optB86b-vdW gives NiAgPd2In2 (P3m1) (-1% biaxial strain in the (11-20) plane) a calculated energy band gap of 0.00 eV.
WC predicts that Ti2Co3Ge (P63/mmc) has a calculated energy band gap of 0.00 eV.
PBEsol gives SrLaCu2Ge12 (I4/mmm) (+1% biaxial strain in the (100) plane, other dimensions held) a calculated energy band gap of 0.00 eV.
M06-SX gives ZrSi2-type hafnium digermanide a near-Fermi-level density of states (DOS, window half-width ≈ 0.2 eV) of 0.210 states/eV per atom.
PET-MAD-S 1.6+D3(BJ) (machine-learned potential) gives RbBaTeF (P4/nmm) a volume per atom of 31.8 Å^3/atom.
PBEsol gives Sr3In2O6 (I4/mmm) (+1.5% biaxial strain in the (001) plane, other dimensions held) a CBM effective mass of 0.28 m_e.
PBEsol predicts that brownmillerite barium indate (-0.5% biaxial strain in the (001) plane) has a CBM effective mass of 0.25 m_e.
MACE-MPA-0 (machine-learned potential) gives HfNiGeSi (P4/nmm) (remark: without LO-TO splitting) an ω_max(Γ) of 339 cm-1.
LDA predicts that CaIn2Sb (P4/mmm) (at 3 GPa) has a calculated energy band gap of 0.00 eV.
PBEsol predicts that Ti4MoWNi2 (P4/mmm) has an E_f of -0.25 eV per atom.
WC predicts that Li2AuBi (Cmcm) has a volume per atom of 20.7 Å^3/atom. As measured, Li2AuBi (F-43m) has a volume of 18.38 Å³/atom (diffraction).
PBEsol gives rutile MgF2 (P42/mnm) (remark: without LO-TO splitting) an ω_max(Γ) of 507 cm-1. Measurements on MgF2 (P42/mnm) find a highest zone-centre phonon of 511.2 cm⁻¹ (rutile, single crystal, 300 K, Raman spectroscopy).
PBEsol gives KIn3I4 (Cmmm) a θD from the mean sound velocity of 116.2 K.
DD-RSH-CAM+SOC gives monoclinic WO3 (P21/c) a calculated energy band gap of 3.34 eV. In the lab, WO3 (P21/c) shows a band gap of 2.8 eV (approximate).
PET-OMat-S (machine-learned potential) gives Fe2Mn3Pt (P-3m1) (-2.4% biaxial strain in the (0001) plane) an energy relative to the unstrained structure of 18.69 meV/atom and an average in-plane stress (tensile positive) of -10.56 GPa.
r2SCAN predicts that Fe5Pt4Ni4 (I4/m) (at 8 GPa) has a magnetic moment of 1.48 μ_B/atom.
OFR2 gives ordered W0.75Mo0.25Mn2 (P3m1) a reflectance R at λ = 589 nm of 63.28 %, an index of refraction n for 589 nm light of 3.135, a k at 589 nm of 4.129, an index of refraction n for 193 nm light of 1.006 and a k at 193 nm of 2.735.
HSE06 predicts that Al7N3Sb2As2 (P1) has an absorption edge at α = 10 μm⁻¹ of 2.216 eV, a reflectance R at λ = 589 nm of 34.44 %, an index of refraction n for 589 nm light of 3.815, a k at 589 nm of 0.306, an index of refraction n for 193 nm light of 1.867 and a k at 193 nm of 2.319.
SOGGA predicts that TaCo5 (C2/m) has an E_f of -0.08 eV per atom.
PBEsol gives MnFe2Pt2Ni (P4/mmm) (remark: not the ground state) a magnetic moment of 1.75 μ_B/atom.
HSE12s gives Sc4ZrCd5 (P4/mmm) a near-Fermi-level density of states (DOS, window half-width ≈ 0.2 eV) of 0.616 states/eV per atom.
TASK predicts that MnGeSe4 (C2/m) (spins ferromagnetic) has a near-Fermi-level density of states (DOS, window half-width ≈ 0.4 eV) of 0.288 states/eV per atom, an electron spin polarization in an energy window around EF of 32.13 % and a largest on-site spin moment of 3.693 Bohr magnetons.
SevenNet-l3i5+D3(BJ) (machine-learned potential) gives CaInAlSe4 (I-4) (+1% biaxial strain in the (100) plane) a volume per atom of 28.2 Å^3/atom.
HSE06+D3 gives AsCl3 (arsenic trichloride) (R-3) (at 4 GPa) a calculated lowest direct band-gap energy E_dir of 4.560 eV.
MACE-MPA-0 (machine-learned potential) gives Mo2CrTaN4 (P-3m1) a wavenumber of the lowest-lying optical phonon at the Brillouin zone centre (negative if imaginary) of 100.0 cm-1.
PBEsol predicts that ordered PbS0.5Te0.5 (R3m) (-0.5% biaxial strain in the (0001) plane) has a volume per atom of 29.2 Å^3/atom.
r2SCAN0 gives YVIr2Sb2 (Pmn21) a calculated energy band gap of 2.03 eV.
r2SCAN predicts that Pb5ZnSe6 (C2/m) (+3% uniaxial strain along [001], other dimensions held) has a mean nearest-neighbour distance of 2.804 angstrom, a d_min(Zn–first shell) of 2.428 angstrom and a distance from Zn to its farthest first-shell neighbor of 2.428 angstrom.
PBEsol gives ZnPb4Te2Se3 (Cm) an E_f of -0.40 eV per atom.
r2SCAN predicts that BaSr2RuSb2O6 (P3m1) has a volume per atom of 16.0 Å^3/atom.
PBEsol predicts that CuFeO2 (cuprous ferrite) (C2/m) (-1.2% biaxial strain in the (001) plane) has a distance from O to its farthest first-shell neighbor of 2.037 angstrom and a strain perpendicular to the (001) plane of 0.556 %.
AM05 predicts that MgLaNi2As2 (P-3m1) (remark: doubtful: it includes the strain energy of another functional's geometry) has an E_f of -0.80 eV per atom.